In4AlN5 [R-3m] was studied in SevenNet-l3i5 (machine-learned potential), where its lowest q = 0 optical phonon frequency ν_opt (minus sign if imaginary) equals 68.87 cm^-1. Within PBE, Zn4GeSiO8 [I-4, tetragonal] is found to have a cell length a of 7.169 Å, a unit-cell parameter c of 6.626 Å, a density of 4.780 g/cm³ and an average nearest-neighbor distance ⟨dNN⟩ of 1.792 Å. Within PBEsol, CrTaN2 [P3m1, trigonal] (spins alternating (10-11) planes) (remark: doubtful) is found to have a maximum spin magnetic moment on a single atom of 0.000 μB. Within PBEsol, Mn3BN3 [P4/mmm] is found to have an average DOS within approximately ±0.2 eV of the Fermi level of 0.646 states/eV per atom, a spin polarization near EF of -14.78 % and a maximum spin magnetic moment on a single atom of 2.449 μB. Within HSE06@PBE, NaRbO [P4/nmm, tetragonal] (at 3 GPa) is found to have a calculated Eg of 2.72 eV. Pt4TaS10 [C2/m, monoclinic] was studied in GFN1-xTB (tight binding), where its average DOS within approximately ±0.4 eV of the Fermi level equals 0.264 states/eV per atom. TiMg2GeO6 [R3, rhombohedral] (+1% biaxial strain in the (0001) plane) was studied in PBE, where its calculated Eg equals 3.20 eV. SiGe [I-4m2, tetragonal] was studied in Tersoff (force field), where its single-crystal elastic constant C44 equals 68.22 GPa, its Poisson's ratio νH in the Hill approximation equals 0.235, its HV (empirical estimate) equals 8.378 GPa, its vL (polycrystal) equals 6.385 km s⁻¹, its vt (polycrystal) equals 3.757 km s⁻¹ and its Debye temperature from elastic wave velocities equals 447.4 K. Within LDA, HfSSe [P3m1, trigonal] (+3% biaxial strain in the (0001) plane, other dimensions held) (remark: without LO-TO splitting) is found to have a highest Γ-point phonon frequency of 284 cm^-1. CsCl-type cesium iodide [Pm-3m, cubic] (at 4 GPa) was studied in PBE (remark: doubtful: the pseudopotential, basis or grid may have caused an error), where its effective mass of electrons equals 0.27 mₑ. In experiments on CsI (CsCl type, Pm-3m) at ambient pressure, the electron mass is 0.96 m_e (polaron mass). Within PBEsol, MgCd5S3Se3 [P3m1] is found to have an E_form of -0.70 eV/atom. Within LDA, boron nitride (BN) [F-43m, cubic] (remark: doubtful: it includes the strain energy of another functional's geometry) is found to have an E_form of -1.83 eV/atom. Experiment gives it a formation enthalpy of -266.9 kJ/mol (powder, 298.15 K, fluorine bomb calorimetry). Within B3LYP, zinc-blende BP [F-43m] (+1.5% biaxial strain in the (001) plane) is found to have a calculated Eg of 2.38 eV. Experiment gives unstrained BP (adamantine, F-43m) a band gap of 2.0 eV (300 K). Within r2SCAN+rVV10, Bi5SbSe2Te7 [P3m1] is found to have a calculated Eg of 0.21 eV. Within GFN1-xTB (tight binding), Mo2W2S3Se5 [Pm, monoclinic] (-2.4% biaxial strain in the (001) plane) is found to have an effective mass of electrons of 0.65 mₑ. Within PBEsol, Sn2RbPCl6 [P4/mmm, tetragonal] (-1.2% biaxial strain in the (100) plane) is found to have a unit-cell parameter c of 10.66 Å, a density of 3.179 g/cm³, an average nearest-neighbor distance ⟨dNN⟩ of 2.849 Å, a minimum distance from P to its nearest neighbors of 3.726 Å, a d_max from P to its first coordination shell of 3.971 Å and an out-of-plane strain normal to (100) of 0.371 %. ScMgKN2 [P-4m2, tetragonal] (at 3 GPa) was studied in mBJ, where its calculated Eg equals 3.52 eV. Within r²SCAN, Ca2SbTaO6 [P4/mmm] is found to have an E_form of -2.49 eV/atom. platinum monogermanide (PtGe) [F-43m, cubic] (at 4 GPa) was studied in r²SCAN, where its density of states at the Fermi level equals 0.401 states/eV per atom and its average band velocity magnitude at EF equals 9.980 10⁵ m/s. Within vdW-DF-cx, NiCoSi4 [R-3m, rhombohedral] (+3% biaxial strain in the (0001) plane, other dimensions held) is found to have an average DOS within approximately ±0.2 eV of the Fermi level of 0.219 states/eV per atom, a strain energy of 25.80 meV per atom and an avg. in-plane stress (+ = tension) of 9.757 GPa. Within HSE03, SnTiO4 [Pnc2, orthorhombic] (-2.4% uniaxial strain along [010]) is found to have a calculated Eg of 4.13 eV. A two-dimensional structure of ZrHfS2Se2 (-1% biaxial strain in its plane) was studied in optB86b-vdW, where its electron affinity (EA) equals 5.34 eV. Within PBE+U, YVF7 [P21/m] is found to have a cell length a of 5.941 Å, a length of lattice vector b of 5.590 Å, a unit-cell parameter c of 8.489 Å and an angle β between the conventional lattice vectors a and c of 107.8 °. NbBa2InO6 [P4/mmm, tetragonal] was studied in SevenNet-0 (machine-learned potential), where its lowest q = 0 optical phonon frequency ν_opt (minus sign if imaginary) equals -201.9 cm^-1.